Computed values

According to GGA-PBEsol, PrAu3Tl2 [P63/mmc] has a formation energy of -0.36 eV per atom.
At the HSE06 level, Na2PdH6 [Fm-3m] shows a calculated band gap of 3.78 eV.
At the r²SCAN level, cesium lead silicide (Cs2PbSi) [P-42c, #112] shows a shear modulus of 5 GPa and a Young's modulus of 12 GPa.
At the r2SCAN+rVV10 level, AsTe2 [C2, #5] shows a bulk modulus of 32 GPa.
At the r²SCAN level, Mg2SeS [P-4m2, #115] shows a volume of 24.4 Å³ per atom.
According to Boltzmann equation in PET-MAD, on a structure that the potential relaxed and DFT didn't, Cu2MoO4 [P-1] (temperature: 300) has a mean lattice thermal conductivity at 300 K by the Boltzmann equation in a learned potential of 0.91 W/(m K), a lattice thermal conductivity in its best direction at 300 K by the Boltzmann equation in a learned potential of 1.25 W/(m K), a lattice thermal conductivity in its worst direction at 300 K by the Boltzmann equation in a learned potential of 0.56 W/(m K), a ratio of the best direction's lattice thermal conductivity to the worst's at 300 K by the Boltzmann equation in a learned potential of 2.24, a mean lattice thermal conductivity with one isotope of each element at 300 K by the Boltzmann equation in a learned potential of 0.91 W/(m K) and a mean width of the phonons, as a share of their frequency, at 300 K by the Boltzmann equation in a learned potential of 6.70 %.
According to r²SCAN, niobium iron osmium antimonide (Nb2FeOsSb2) [P-4m2, #115] has a net magnetic moment of 0.00 μB per atom.
At the HSE06 level, mercury zinc telluride (HgZnTe2) [I-42d, #122] shows a calculated band gap of 0.96 eV.
According to r²SCAN, Nb2B2C [P-3m1, #164] has a net magnetic moment of 0.00 μB per atom.
According to r²SCAN, kamiokite (Fe2Mo3O8) has a density of 6.12 g/cm³, an energy above competing phases of 12 meV/atom, a cohesive energy of 5.66 eV/atom and a states at Fermi level of 0.28 per eV per atom. Experimentally, Fe2Mo3O8 (P63mc) has a density of 6.02 g/cm³ (kamiokite, X-ray density from cell).
At the r²SCAN level, CeMg2Si2-type BaPd2As2 shows a calculated band gap of 0.00 eV. Measurements on it find a band gap of 0 eV (a metal, no gap).
According to HSEsol, tantalum molybdenum oxide (Ta2Mo2O11) [P-1, #2] has a formation energy of -2.42 eV per atom.
At the Boltzmann equation in r2SCAN level, platinum hafnium oxide (PtHfO4) [P2/m, #10] shows a share of the lattice thermal conductivity that is tunnelling between modes at 300 K by the Boltzmann equation in r2SCAN of 1.77 %, a ratio of the best direction's lattice thermal conductivity to the worst's at 300 K by the Boltzmann equation in r2SCAN of 2.41, a lattice thermal conductivity in its worst direction at 300 K by the Boltzmann equation in r2SCAN of 14.50 W/(m K), a mean width of the phonons, as a share of their frequency, at 300 K by the Boltzmann equation in r2SCAN of 1.04 % and a mean lattice thermal conductivity at 300 K by the Boltzmann equation in r2SCAN of 22.36 W/(m K).
At the r²SCAN level, Cs3SrSiS4I [P2_1/c, #14] shows a Debye mean of the sound speeds of 1.48 km/s, a highest sound speed in any direction of 3.18 km/s, a lowest sound speed in any direction of 0.92 km/s, an acoustic impedance of a polycrystal of 9.2 MRayl and a least lattice thermal conductivity at 300 K by Cahill's model of 0.27 W/(m K).
According to r²SCAN, gallium aluminum antimonide (GaAl7Sb8) [F-43m, #216] has an electronic permittivity by r2SCAN of 10.69.
At the r2SCAN+rVV10 level, copper cadmium indium selenide (CuCd2InSe4) [I-42m, #121] shows a volume of 26.2 Å³ per atom.
At the r2SCAN with spin-orbit coupling level, GaGeSe [R-3m, #166] shows an inversion energy by r2SCAN (negative if inverted) of 0.65 eV.
At the r2SCAN+rVV10 level, barium zirconium oxide (BaZrO3) [R-3, #148] (spin-restricted) shows a calculated band gap of 4.84 eV. Measurements on BaZrO3 (cubic perovskite, Pm-3m) find a band gap of 4.8 eV (powder, UV-visible spectroscopy).
At the r2SCAN+D4 level, GeSiSb [R-3m, #166] shows a formation energy of 0.09 eV per atom.
At the r2SCAN+rVV10 level, RbHg3Cd3GeAs3S12 [R3, #146] shows a density of 4.87 g/cm³ and a cohesive energy of 2.95 eV/atom.
According to Boltzmann equation in r2SCAN+U, LiFe2CrRh2O8 [P4_32_12, #96] (temperature: 300, grain: 50) (remark: without scattering by spins) has a mean lattice thermal conductivity at 300 K by the Boltzmann equation in r2SCAN+U of 22.49 W/(m K), a lattice thermal conductivity in its worst direction at 300 K by the Boltzmann equation in r2SCAN+U of 22.00 W/(m K), a ratio of the best direction's lattice thermal conductivity to the worst's at 300 K by the Boltzmann equation in r2SCAN+U of 1.07 and a mean lattice thermal conductivity in r2SCAN+U at 300 K in grains of 50 nm of 5.1 W/(m K).
According to r²SCAN, rubidium tin oxide (Rb6Sn2O7) [P2_1, #4] has a net magnetic moment of 0.00 μB per atom.
At the r2SCAN+U+rVV10 level, copper aluminum fluoride (CuAlF5) [C2/c, #15] shows a density of 4.00 g/cm³ and an energy above competing phases of 28 meV/atom.
At the HSE06 level, HfSn(BO3)2 [R-3, #148] shows a calculated least direct gap of 4.90 eV, a calculated band gap with spin-orbit coupling of 4.76 eV, a density of 5.68 g/cm³ and an energy above competing phases of 67 meV/atom.